We ran PET-OMat-S (machine-learned potential) on Al2 Ta1 (Cmmm) and found that its volume is 16.2 Å³/atom.

We ran HSE06 hybrid DFT on Ga1 Hf2 Pd1 (Fm-3m) (remark: doubtful) and found that its mean Fermi velocity is 2.836 10⁵ m/s.

When strontium zinc oxide (SrZnO2) (R-3m) (+2% (10-10) biaxial strain) is calculated with r2SCAN meta-GGA, the volume is 19.1 Å³/atom. In the lab, unstrained SrZnO2 (Pnma) shows a volume of 13.90 Å³/atom (diffraction).

When Al2B6N5P3 (P3m1) (-1.5% biaxial strain in the (0001) plane) is calculated with DFT (PBEsol), the energy relative to the unstrained cell is 6.434 meV/atom and the mean in-plane stress, positive in tension is -7.682 GPa.

We ran DFT (PBEsol) on As1 Ca4 O1 Sb1 (I4mm) (biaxially strained by +1.6% in the (100) plane, cell otherwise fixed) and found that its energy relative to the unstrained cell is 4.391 meV/atom and its mean in-plane stress, positive in tension is 1.892 GPa.

We ran DFT (PBEsol) on Mo6IrCu (Pm-3) and found that its Poisson's ratio (Hill average) is 0.350, its longitudinal speed of sound in a polycrystal is 5.872 km/s, its transverse speed of sound in a polycrystal is 2.821 km/s and its elastic Debye temperature is 385.3 K.

We ran DFT (PBEsol) on Ag1 Lu2 Sn1 (Fm-3m) (in the Y2AgSn lattice) and found that its density of states within about 0.2 eV of the Fermi level is 0.983 states/eV per atom, its mean Fermi velocity is 3.372 10⁵ m/s, its Drude plasma energy (mean over directions) is 3.968 eV and its resistivity times mean free path, ρλ (mean over directions) is 13.14 10⁻¹⁶ Ω m².

When Co1 Ga2 Nb1 (P4/mmm) (-3% [100] uniaxial strain) is calculated with HSE06 hybrid DFT, the magnetic moment is 0.26 μB/atom.

When Au1 Bi1 O4 (I-4) is calculated with mBJ, the electron effective mass is 0.81 m_e.

When Ba1 Nb2 O8 Ti1 (P-3m1) (+3% strain along the [11-20] axis, no transverse cell relaxation) is calculated with DFT (PBEsol), the energy relative to the unstrained cell is 6.167 meV/atom and the uniaxial stress, positive in tension is 3.938 GPa.

We ran r2SCAN meta-GGA on Cd1 Sc3 Zn2 (P4/mmm) and found that its resistivity from phonons at 300 K (in the basal plane) is 26.27 μΩ cm, its resistivity from phonons at 300 K (along c) is 27.12 μΩ cm, its electron-phonon coupling constant λ is 0.304 and its electrons' mean free path at 300 K is 5.066 nm.

We ran DFT (PBEsol) on Mo1 Sb1 Ti2 (P4/mmm) and found that its formation energy is -0.37 eV/atom.

When LiNbO3-type zinc metagermanate (R3c) is calculated with r2SCAN meta-GGA, the mean lattice thermal conductivity at 300 K is 11.28 W/(m K), the lattice thermal conductivity across the c axis at 300 K is 11.08 W/(m K), the lattice thermal conductivity along the c axis at 300 K is 11.70 W/(m K) and the mean lattice thermal conductivity at 300 K with a single isotope of each element is 11.51 W/(m K).

When Ag1 Ni4 Sc1 (F-43m) (in the NdNi4Ag lattice) is calculated with DFT (PBEsol), the lowest optical phonon at the zone centre (negative if imaginary) is 112.2 cm⁻¹.

When ordered Sn0.5Si0.5O2 (Cmmm) is calculated with DD-r2SCANH, the theoretical smallest direct gap is 5.360 eV.

We ran rMS-RPBEl on Cd3ZnTe4 (R3m) (remark: doubtful: it includes the strain energy of another functional's geometry) and found that its formation energy is -0.44 eV/atom.

When Ca2AuCuP2 (P-6m2) is calculated with DFT (PBEsol), the volume is 19.2 Å³/atom.

When Al1 Mg1 Y4 Zn2 (R-3m) is calculated with PET-OMAD-S (machine-learned potential), the bulk modulus is 54 GPa.

When SrLa2TiO6 (R-3) is calculated with r2SCAN meta-GGA, the theoretical band gap is 3.57 eV.

When ordered Cd0.5Zn0.5Te (Pmn21) is calculated with PBEsol+U, the theoretical smallest direct gap is 0.859 eV.

We ran PET-OMAD-S+D3(BJ) (machine-learned potential) on Au1 Cu1 In2 Te4 (I-42m) (remark: without LO-TO splitting) and found that its highest zone-center phonon is 191 cm-1.

We ran HSE06 hybrid DFT on Cl6 Cs1 Fr2 I3 (C2/m) and found that its formation energy is -1.19 eV/atom.

When Hf2 O8 Sn1 Ti1 (Cmm2) is calculated with PET-OMat-S (machine-learned potential), the volume is 12.2 Å³/atom.

When O6 Pd2 Pt1 Tc1 (Cmmm) is calculated with HSE06 hybrid DFT, the theoretical band gap is 0.00 eV.

When Ga2STe2 (Imm2) (at 4 GPa) is calculated with HSE06 hybrid DFT, the theoretical smallest direct gap is 2.330 eV.

When B1 Ba1 K1 O3 (C2/m) is calculated with HSE06 hybrid DFT, the lattice constant a is 9.833 Å, the lattice constant b is 5.841 Å, the lattice constant c is 6.639 Å, the density is 4.189 g/cm³, the mean distance to the nearest neighbour is 1.808 Å and the β of the conventional cell is 102.0 °.

We ran MACE-MPA-0 (machine-learned potential) on Au1 Co1 Fe3 Ti1 (R3m) and found that its bulk modulus is 167 GPa.

When Mn3 Pt2 (P4/mmm) is calculated with DFT-LDA (remark: not the ground state; doubtful), the magnetic moment is 1.70 μB/atom.

We ran r2SCAN meta-GGA on Au2 Hg1 S3 Se1 Si1 (Cm) and found that its lowest optical phonon at the zone centre (negative if imaginary) is 17.14 cm⁻¹.

We ran PET-OMAD-S (machine-learned potential) on NbV2Mo3 (C2/m) and found that its formation energy is -0.08 eV/atom.

When Hf1 Pt1 Se6 Sn1 (R3) (P = 3 GPa) is calculated with r2SCAN+D3(BJ), the change in volume is -7.698 %.

We ran PET-OMat-S (machine-learned potential) on Ba3 Hf2 O7 (I4/mmm) (+1.5% (100) biaxial strain) and found that its volume is 16.5 Å³/atom.